crystal  space group  case  functional  average volume per atom [Å^3/atom]  experiment
fcc Al  -  at 5 GPa  GGA-PBEsol  15  Al (Fm-3m) at ambient pressure: volume 16.41 Å³/atom (diffraction)
hexagonal Pd2La  P6/mmm  -  r²SCAN+SOC  23  -
cubic AuCu3Sc4  Im-3m  -  GGA-PBEsol  17  -
zinc-blende GaAs  F-43m  -  GGA-PBEsol  23  volume 22.59 Å³/atom (diffraction)
AuCu3-type YIn3  Pm-3m  -  r²SCAN  25  volume 24.33 Å³/atom (diffraction)
half-Heusler NiScSb  -  uniaxial strain ε = -1.2% along [001]  LDA  18  -
zincblende BeSe  F-43m  uniaxial strain ε = +1.5% along [111]  r²SCAN  17  -
tetragonal Sr2SO  P4/mmm  -  GGA-PBEsol  22  -
tetragonal CuBaSF  P4/nmm  -  PET-OMAD-S (machine-learned potential)  18  -
antifluorite Rb2S  Fm-3m  at 8 GPa  GGA-PBEsol  29  Rb2S (Fm-3m) at ambient pressure: volume 37.31 Å³/atom (diffraction)
fluorite-type SrCl2  -  -  r²SCAN  29  volume 28.30 Å³/atom (diffraction)
AgAl  P3m1  -  BLYP  18  AgAl (R-3m): volume 17.18 Å³/atom (diffraction)
Li3Sb  Fm-3m  -2.25% uniaxial strain along [111]  r²SCAN  17  unstrained Li3Sb (Fm-3m): volume 17.75 Å³/atom (diffraction)
SnNiHf half-Heusler  -  at 4 GPa  r²SCAN  18  SnNiHf (F-43m) at ambient pressure: volume 18.77 Å³/atom (diffraction)
tetragonal B2NAs  P-4m2  at 9 GPa  revTPSS  9  -
tetragonal Al2NbTi  I4/mmm  -  GGA-PBEsol  16  -
trigonal Mg2SrN2  P-3m1  -  GGA-PBEsol  14  -
rocksalt PbTe  -  -  GGA-PBE  36  volume 33.36 Å³/atom (120 K, diffraction)
HgZn2Te3  I-4m2  -  Stillinger-Weber (force field)  30  -
VWSi4  Cmmm  -  PET-OMat-S (machine-learned potential)  13  -
AlB2-type MgB2  P6/mmm  at 20 GPa  LDA  8  MgB2 (P6/mmm) at ambient pressure: volume 9.68 Å³/atom (diffraction)
rocksalt CaTe  Fm-3m  at 2 GPa  r²SCAN+D3(BJ)  31  CaTe (Fm-3m) at ambient pressure: volume 31.93 Å³/atom (diffraction)
CsCl-type PdCa  Pm-3m  -  GGA-PBEsol  21  -
delafossite GaCuO2  -  biaxial ε_∥ = +2%, (0001) plane  LDA  11  unstrained GaCuO2 (R-3m): volume 11.32 Å³/atom (diffraction)